## hexagonal CaPd3Au2 (space group No. 191), Cd substitutional on Ca (Cd_Ca), 1 in 6
HSE06 results
density of states within about 0.4 eV of the Fermi level: 0.344 states/eV per atom

## rhombohedral CoPd2Ni5 (space group No. 160), Ag substitutional on Ni (Ag_Ni) (site 4 of 5), 20% Ag
AM05 results
density of states within about 0.4 eV of the Fermi level: 1.324 states/eV per atom
spin polarisation near the Fermi level: -61.61 %
net spin moment of the cell: 4.736 μB
largest spin moment on one atom: 1.794 μB

## monoclinic Sc4BiS2 (space group No. 11), neutral Bi-on-Sc antisite (Bi_Sc) (4-fold site), 28-atom cell, from the pure elements
PET-OMat-S (machine-learned potential) results
formation energy: 3.14 eV

## Rb2VSe5 (space group C2), (001) surface, 14.8 Å film
PBEsol results
remark: not the ground state
work function: 4.07 eV

## monoclinic NbMn2S6 (space group No. 12), isolated sheet, 1 layer
r2SCAN+D3(BJ) results
density of states within about 0.2 eV of the Fermi level: 0.312 states/eV per atom
spin polarisation near the Fermi level: -68.96 %
largest spin moment on one atom: 2.876 μB

## tetragonal YPd2Si2 (space group No. 139), (100)-oriented surface, 8.2 Å film
HSE06 results
remark: doubtful: it includes the strain energy of another functional's geometry
surface energy: 1.68 J/m2

## cubic Cu3IrIn8 (space group No. 221)
PET-MAD-S 1.6 (machine-learned potential) results
formation energy: -0.15 eV/atom

## trigonal NaGeBiTe3 (space group No. 156)
PBEsol results
hole mass (harmonic mean over directions): 0.413 m_e
shear modulus (Hill average): 20.69 GPa
Young's modulus (Hill average): 51.83 GPa
elastic constant C11: 71.08 GPa
elastic constant C12: 18.26 GPa

## SnWMoSeS5 (space group Cm)
SOGGA results
density of states within about 0.4 eV of the Fermi level: 0.224 states/eV per atom

## SrSn2Te3 (space group C2/m), (010) surface, 13.7 Å film
r2SCAN results
surface energy: 0.42 J/m2

## rhombohedral Au2AgZn4 (space group No. 166)
HSE06 results
remark: doubtful: it includes the strain energy of another functional's geometry
formation energy: -0.18 eV/atom

## monoclinic Mg2C3 (space group No. 12), (100)-oriented surface, 9.3 Å film
N12-SX results
electron affinity: 2.63 eV

## orthorhombic NiAl3 (space group No. 47)
r2SCAN results
density of states within about 0.4 eV of the Fermi level: 0.375 states/eV per atom

## bcc Sr, neutral H interstitial (H_i), 32-atom cell, from the pure elements
PBEsol results
formation energy: -0.67 eV

## rhombohedral Cd4ZnSe5 (space group No. 160), (11-20)-oriented surface, 6.3 Å film
r2SCAN results
computed smallest direct gap: 1.947 eV

## Ta (space group Im-3m)
r2SCAN+SOC results
density of states within about 0.4 eV of the Fermi level: 1.299 states/eV per atom

## rhombohedral Ag6InAl (space group No. 148), (11-20)-oriented surface, 7.6 Å film
r2SCAN+SOC results
computed band gap: 0.00 eV

## Zr4NbAu3 (space group P4/mmm), W substituting for Nb, 1 in 4
HSE06 results
substitution energy: 0.18 eV

## Ba6Pt2Au (space group P-31m), (10-10) surface, 6.8 Å film
PBEsol results
work function: 2.36 eV

## tetragonal MgHf4Zn (space group No. 123)
r2SCAN results
volume: 21.0 Å³/atom

## monoclinic InAlN2 (space group No. 8), Si substitutional on Al (Si_Al) (site 2 of 3), 1 in 8
r2SCAN results
computed widest gap near the Fermi level: 1.490 eV
computed gap between filled and empty levels: 0.000 eV
experiment: Al0.5In0.5N (alloy, wurtzite, P63mc): optical gap 2.56 eV (film, sputtered on sapphire, degenerate n-type 10^20-10^21 cm-3, Burstein-Moss shifted)

## hexagonal RhAl2 (space group No. 189), Pd substitutional on Rh (Pd_Rh) (site 1 of 2), 11.1% Pd
optB88-vdW results
density of states within about 0.4 eV of the Fermi level: 0.281 states/eV per atom

## hexagonal Sc3Ru2PdIn3 (space group No. 189), (10-10)-oriented surface, 13.2 Å film
HSE06 results
density of states within about 0.2 eV of the Fermi level: 0.588 states/eV per atom

## AlB2-type YB2 (space group No. 191)
HSE06 results
volume: 12.0 Å³/atom
experiment: volume 11.98 Å³/atom (diffraction)